Computed values

r2SCAN meta-GGA predicts that Co19Fe2Pd9 (space group P-62m, hexagonal) (middle pair) has a minimum Fe–Fe separation of 4.351 angstrom.

In experiments on CrCl3 (R-3), the ordered moment is 2.86 μB (single crystal, for Cr, 5.5 K, single-crystal neutron diffraction). DFT-LDA gives rhombohedral chromic chloride a maximum local spin moment of 2.694 μB.

r²SCAN+D3(BJ) predicts that a neutral vacant Ga site (site 2 of 3) in Ga3In4P7 (space group Cm, monoclinic) (42-atom cell, from the pure elements) (remark: doubtful: it includes the strain energy of another functional's geometry) has a defect formation energy of 4.89 eV.

optPBE-vdW predicts that a neutral vacant La site (next to 3 P and 3 Te) in AsLa8P3Te4 (space group R-3m, rhombohedral) (32-atom cell, from the pure elements) (remark: doubtful: it includes the strain energy of another functional's geometry) has a defect formation energy of 3.35 eV.

HSE06 hybrid DFT predicts that AlGaIn2Mg2O8 (space group Cm, monoclinic) has a formation energy of -2.28 eV/atom.

rMS-RPBEl predicts that Hf6PtTe2(10-10) (space group P-62m, hexagonal) (13.2 Å film) (remark: doubtful: it includes the strain energy of another functional's geometry) has a surface energy γ of 1.28 J m⁻².

HSE06 hybrid DFT gives a neutral vacant S site (site 2 of 3) in Mg3S5SeZn3 (space group Cm, monoclinic) (36-atom cell, from the pure elements) a defect formation energy of 4.23 eV.

HSE06 hybrid DFT predicts that Au substituting for Ir in ZrIr2Cu (space group P4/mmm) (25% Au) has a N(E) within ~0.4 eV of EF of 0.205 states/eV per atom.

sX-LDA predicts that InScSe3Zn (space group P2_1/m, monoclinic) has a calculated energy gap of 1.29 eV.

HSE03 gives Sc5PSe4 (space group I4/m) a N(E) within ~0.2 eV of EF of 0.384 states/eV per atom.

DFT-LDA gives Au6Ba2MgSi(11-20) (space group R-3m, rhombohedral) (10.1 Å film) (remark: doubtful) a N(E) within ~0.2 eV of EF of 0.405 states/eV per atom.

HSEsol predicts that Cl3CrRb(100) (space group C2/c, monoclinic) (12.0 Å film) (remark: not the ground state) has a maximum local spin moment of 3.605 μB.

r2SCAN meta-GGA predicts that Hf3Mn2S8 (space group C2/m, monoclinic) has a direction-averaged hole mass mh (harmonic mean) of 0.565 m₀ and a maximum local spin moment of 4.386 μB.

DFT (PBEsol) predicts that a neutral vacant Ca site in CaIr3Ti2 (space group P4/mmm, tetragonal) (54-atom cell) has a N(E) within ~0.4 eV of EF of 0.564 states/eV per atom.

MACE-MPA-0+D3(BJ) (machine-learned potential) predicts that Te substituting for Zr in barium zirconium oxide (space group I4/mcm, tetragonal) (1 in 8) has a ΔE_sub of 7.33 eV.

r2SCAN meta-GGA gives Pb2S2SnTe(11-20) (space group P-3m1, trigonal) (8.5 Å film) a valence band maximum below the vacuum level of 4.64 eV.